First-principles data

Mn2ZrSn in Fm-3m was studied in r²SCAN+rVV10, where its volume equals 17.4 Å³/atom.
Within r2SCAN, NiIn2Sn in Cmcm is found to have a volume of 21.4 Å³/atom.
Within r²SCAN+rVV10, orthorhombic Al2ClF5 in Cmcm is found to have a volume of 15.8 Å³/atom.
orthorhombic Sc5NiTl2Pb in Cmcm was studied in r2SCAN, where its volume equals 22.1 Å³/atom.
tetragonal LaPd2As2 in P4/nmm was studied in r2SCAN, where its volume equals 19.7 Å³/atom.
orthorhombic Sr2CuTcO5 in Pmmm was studied in r2SCAN, where its volume equals 13.2 Å³/atom.
Within r2SCAN, tetragonal CsNaHfF6 in P4/nmm is found to have a volume of 19.3 Å³/atom.
NaBaGa2Sn2 in P63/mmc (no spin) was studied in r2SCAN, where its volume equals 29.7 Å³/atom.
rhombohedral MnTi3N4 in R-3m was studied in r2SCAN, where its volume equals 9.7 Å³/atom.
cubic NpIr3 in Pm-3m was studied in r2SCAN, where its volume equals 16.5 Å³/atom.
Within r2SCAN, monoclinic LiLuO2 in C2/c is found to have a volume of 11.9 Å³/atom.
tetragonal ScNiC in P42/mmc was studied in r2SCAN, where its volume equals 13.0 Å³/atom.
Within r2SCAN, cubic RuRhIn2 in Fm-3m (NM calculation) is found to have a volume of 16.4 Å³/atom.
Within r²SCAN+rVV10, orthorhombic CsCoO2 in Cmcm is found to have a volume of 21.5 Å³/atom.
monoclinic Li2TiSe3 in C2/m was studied in r2SCAN, where its volume equals 19.1 Å³/atom.
cubic Ca5Pd6Ge6 in Im-3m was studied in r2SCAN, where its volume equals 19.9 Å³/atom. Experiment gives it a volume of 19.88 Å³/atom (293 K, diffraction).
FeCoB in P6222 was studied in r2SCAN, where its volume equals 8.8 Å³/atom.
Sr2EuTaO6 in R-3 was studied in r2SCAN, where its volume equals 14.5 Å³/atom.
Within r²SCAN+rVV10, orthorhombic MgMnS2 in Pmma is found to have a volume of 17.3 Å³/atom.
tetragonal BaIr2Zn2B in P4/mmm was studied in r2SCAN, where its volume equals 17.6 Å³/atom.
triclinic Y4Zr3O12 in P-1 was studied in PBE, where its volume equals 13.5 Å³/atom.
Within rev-vdW-DF2, vacancy-ordered double perovskite Cs2PdBr6 is found to have a volume of 33.0 Å³/atom.
hexagonal La3Mg4Cu2 in P-62m was studied in PBE, where its volume equals 25.8 Å³/atom.
Within r²SCAN+rVV10, orthorhombic CsPbCl3 in Cmcm is found to have a volume of 32.8 Å³/atom. In the lab, CsPbCl3 (Pm-3m) shows a volume of 35.22 Å³/atom (diffraction).